Calculated properties

Cs8PtSn7I8O48 (P312) | r²SCANh | E_f -1.08 eV/atom
Os₂VSc (No. 225), (3 3 1) surface | r2SCAN | E_vac − EF 4.06 eV
Zr₂ScN₄ (No. 122), (0 0 1) surface | r2SCAN | E_surf 0.84 J/m2
Li3SrCaPN4 (P21) | PBEsol ΔSCF, scaled to measurement | estimated E_abs (Ce³⁺, lowest 4f→5d) 1.83 eV